Simulation summary

formula & symmetry & system & theory & calculated band-gap energy [eV] & measured \\
\hline
monoclinic LiYO$_2$ & - & - & HSE06@PBE & 5.7 & - \\
tetragonal LiGaSe$_2$ & I-42d & - & HSEsol & 3.1 & band gap 3.4 eV (powder, optical band gap) \\
trigonal In$_2$AlSb$_3$ & P3m1 & - & HSE06@PBE & 0.8 & - \\
c-BN & - & under uniaxial strain of -3% in the [111] direction & GW (G0W0 from LDA) & 6.2 & unstrained BN (zincblende, F-43m): band gap 6.4 eV (300 K) \\
trigonal MgZn$_3$O$_4$ & P3m1 & under biaxial strain of +1.5% in the (0001) plane & HSE06@PBE & 2.8 & MgZn3O4 (alloy, P63mc): band gap 3.83 eV (film, optical absorption) \\
rhombohedral La$_2$PbHfO$_6$ & R-3 & - & PBEsol & 2.4 & - \\
ScSbSeTe$_2$ & - & sheet, biaxially strained in plane by +2.4% & HSE06 & 1.2 & - \\
rhombohedral ZnCdGe$_2$O$_6$ & R3 & - & HSE06 & 3.4 & - \\
rhombohedral KLiTa$_2$O$_6$ & R3 & - & HSE06 & 6.2 & - \\
trigonal MoSn$_4$S$_{10}$ & P-3m1 & - & HSE06 & 0.0 & - \\
trigonal Cd$_2$STe & P3m1 & ordered, space group P3m1, 25% unlike pairs & HSE03 & 0.7 & - \\
tetragonal KC & I4$_1$/acd & - & B3LYP & 4.9 & - \\
Ga4PAs2Sb & Pmm2 & - & PBEsol & 0.2 & - \\
rhombohedral Si$_3$Ge$_2$ & R-3m & - & LDA & 0.0 & - \\
K2PtF6 & P-3m1 & - & HSE06@PBE & 4.8 & - \\
trigonal SiGe & P3m1 & +2% strain along [0001], no Poisson relaxation & PW91 & 0.4 & Si0.5Ge0.5 (alloy, amorphous): optical gap 1.43 eV (film, hydrogenated a-Si,Ge:H, about 50 at.% Ge, magnetron sputtered, Tauc plot) \\
CaH2O2 & P-3m1 & +1.5% biaxial strain in the (0001) plane, other dimensions held & GW (G0W0 from LDA) & 6.8 & - \\
Au5In & Pmm2 & - & PBEsol & 0.0 & - \\
tetragonal GaCu$_2$Zn & P4/mmm & - & r2SCAN & 0.0 & - \\
In3GaTe4 & I422 & at 1 GPa & LDA & 0.0 & - \\
zinc-blende SnC & F-43m & - & LDA & 1.0 & - \\
CrSi2 & P6422 & -2.25% biaxial strain in the (0001) plane, other dimensions held & PBE & 0.4 & unstrained CrSi2 (P6222): band gap 0.3 eV (approximate value) \\
tetragonal HgP$_4$ & P4$_1$2$_1$2 & with the lattice vectors of ZnP$_4$ & HSE06@PBE & 1.1 & - \\
Ruddlesden-Popper Sr2ZrO4 & I4/mmm & - & HSE06@PBE & 5.1 & - \\
monoclinic Ge$_2$STe & Cm & external pressure of 8 GPa & r2SCAN & 0.2 & - \\
LaCuOS & P4/nmm & - & GW (G0W0 from PBE) & 2.5 & band gap 3.1 eV \\
Sr6SiGeO2 & Imm2 & - & HSE06@PBE & 0.6 & - \\
tetragonal HfMoN$_2$ & P4/mmm & with the lattice vectors of HfZrN$_2$ & LDA & 0.0 & - \\
orthorhombic SeO$_2$ & Pmc2$_1$ & - & HSE06@PBE & 5.0 & - \\
orthorhombic ZrSiO$_4$ & Pmn2$_1$ & - & PBEsol+U & 2.5 & ZrSiO4 (body-centred tetragonal, I41/amd): band gap 6.5 eV (approximate) \\
orthorhombic SrPbHf$_2$O$_6$ & Pmm2 & - & GW (G0W0 from PBEsol) & 4.2 & - \\
PtTe$_2$ & - & sheet & HSE06 & 1.2 & - \\